- CrFeSb4(110) surface [P2/m, monoclinic], 8.3 Å film: HSE12s work function Φ 4.53 eV
- LuH2O2Cl [Pnma, orthorhombic], substitutional S impurity at the Cl site (S_Cl), 1 in 8: PBEsol+D3(BJ) (remark: doubtful: it includes the strain energy of another functional's geometry) energy of substitution 3.07 eV
- Cr4AuGaC2 [P-6m2, hexagonal], substitutional Se impurity at the C site (Se_C), 1 in 8: DFT (r2SCAN) (remark: doubtful) degree of spin polarisation around E_F -0.17 %, total spin moment per cell 7.37 μ_B, maximum site-projected spin moment 2.685 μ_B
- BaO [P4/nmm]: HSE06+D3 crystal density 6.241 g/cm³, average nearest-neighbor distance ⟨d_NN⟩ 2.563 angstrom, Ba–neighbour distance averaged over the 4 closest atoms 2.563 angstrom; vs expt.: BaO (Fm-3m): density = 5.992 g/cm³
- Ca2Pt4AgGa3 [P-4m2, tetragonal], neutral Ga-site vacancy (V_Ga) (8-fold site), 30-atom cell: DFT (r2SCAN) DOS within ~0.4 eV of E_F 0.317 states/eV per atom
- Hf8Si(100) surface [I4/mmm, tetragonal], 18.6 Å film: DFT (r2SCAN) work function Φ 3.61 eV
- Zr4CoPd(101) surface [P4/mcc, tetragonal], 6.2 Å film: SG4 DOS within ~0.2 eV of E_F 1.180 states/eV per atom
- Ti2Mo2Ru [I4/mmm], (110) surface, 8.7 Å film: rMS-RPBEl work function Φ 4.30 eV
- Sr2CuO2ClBr [I4mm], La substituting for Sr (site 1 of 2), 1 in 10: r²SCAN+SOC DOS within ~0.4 eV of E_F 0.104 states/eV per atom
- InGa3P2Sb2 [P-4m2], B substituting for Ga (next to 4 Sb), 1 in 12: r²SCAN+SOC energy of substitution 1.50 eV
- ScInLa2Se6 [Pm]: DFT-PBEsol (remark: doubtful: the cell and its end members may not have kept one structure) mixing energy relative to ScLaSe3 and InLaSe3 in the P21/m structure 24.37 meV/atom
- Sr2Ag2ZrSe3S2 [C2/m]: hybrid DFT (HSE06) calculated E_g 0.88 eV
- Ta2Mo2Se7Te [Pm], neutral Mo-on-Ta antisite (next to 4 Se and 2 Te), 24-atom cell: DFT (LDA) DOS within ~0.4 eV of E_F 0.520 states/eV per atom
- Li2MnF5 [C2/c, monoclinic], neutral F-site vacancy (V_F) (next to 2 Li and 2 Mn), 32-atom cell, from the pure elements: r²SCAN+rVV10 formation energy 4.61 eV
- YZr2Ga9 [P4/mmm, tetragonal], neutral Zr-site vacancy (V_Zr), 24-atom cell, from the pure elements: DFT-PBEsol (remark: doubtful) formation energy 2.21 eV
- Sb6S4Se2Te3 [Cm, monoclinic], two-dimensional crystal, 1 layer: HSE12s (remark: doubtful) conduction band minimum below the vacuum level 4.30 eV
- TiW3 [R-3m, rhombohedral]: DFT-PBEsol ΔE_f -0.07 eV per atom
- Pt4AuCu [P4/mmm, tetragonal]: r²SCAN+SOC (remark: doubtful: it includes the strain energy of another functional's geometry) ΔE_f -0.02 eV per atom
- GaN [P42/mnm, tetragonal], neutral Ga-site vacancy (V_Ga), 32-atom cell, Ga-rich: MACE-MPA-0 (machine-learned potential) formation energy 5.28 eV
- Sc3BC3(110) surface [P4/mmm, tetragonal], 11.7 Å film: MGGAC work function Φ 3.77 eV
- MoNi2Zn(110) surface [P4/mmm, tetragonal], 5.6 Å film: DFT (r2SCAN) (remark: doubtful) DOS within ~0.2 eV of E_F 0.825 states/eV per atom
- spinel GeCu2O4 [I41/amd, tetragonal], substitutional P impurity at the Cu site (P_Cu), 1 in 8: DFT-PBEsol (remark: doubtful: it relaxed to a cell whose proportions differ from the given one's by over 8%) energy of substitution -1.10 eV
- CrN2 [P-6m2, hexagonal], neutral N self-interstitial (N_i), 36-atom cell: RS-DDH total spin moment per cell 1 μ_B, maximum site-projected spin moment 0.561 μ_B
- ordered Ta0.5Nb2.5W(100) surface [I4/mmm, tetragonal], 11.4 Å film: WC (remark: doubtful: it includes the strain energy of another functional's geometry) E_surf 2.74 J/m^2
- Hf4Zr8AgAu3 [I4/mmm]: SevenNet-l3i5 (machine-learned potential) polycrystalline transverse sound velocity 1.692 km/s, elastic-constant Debye temperature T_D 204.1 K
- Ag2Se(010) surface [Pnma, orthorhombic], 4.8 Å film: HISS+SOC calculated E_g 3.23 eV; vs expt.: bulk Ag2Se (P212121): band gap = 0.2 eV (polycrystal)
- AgTlI2(100) surface [I4/mcm, tetragonal], 4.1 Å film: r²SCAN+SOC conduction band minimum below the vacuum level 3.62 eV
- Ag2CdGeS4 [Pmn21]: DFT (r2SCAN) a-axis length 7.788 angstrom, lattice constant b 7.097 angstrom, c-axis lattice parameter 6.655 angstrom
- Sr2Cu [C2/m, monoclinic]: SevenNet-l3i5 (machine-learned potential) (remark: without LO-TO splitting) highest optical phonon frequency at Γ 218 1/cm
- KAuCl4 [P21/c, monoclinic], substitutional Co impurity at the Au site (Co_Au) (site 1 of 2), 1 in 4: DFT-PBEsol calculated largest gap near E_F 0.417 eV, calculated ε(lowest unoccupied) − ε(highest occupied) 0.209 eV
- Mg2CoSn [P63/mmc]: hybrid DFT (HSE06) DOS within ~0.4 eV of E_F 0.437 states/eV per atom
- Ti5Te4 [I4/m, tetragonal], substitutional Co impurity at the Ti site (Co_Ti) (12-fold site), 10% Co: DFT-PBEsol DOS within ~0.4 eV of E_F 0.811 states/eV per atom